monoclinic strontium titanium oxide [P2_1/m]; HSE06; calculated band gap: 5.78 eV; vs observed: SrTiO3 (perovskite, Pm-3m): band gap 3.25 eV (ellipsometry)
LiAlSi [F-43m]; PET-OMAD-S (machine-learned potential); volume: 17.1 Å³ per atom; vs observed: volume 17.38 Å³/atom (diffraction)
orthorhombic Mg2Cd2HgTe5 [Imm2], +1.6% (100) biaxial strain; r²SCAN; volume: 35.3 Å³ per atom
tetragonal MnPt2Ga [P4/mmm]; HSE06 (remark: not the ground state); calculated band gap: 0.00 eV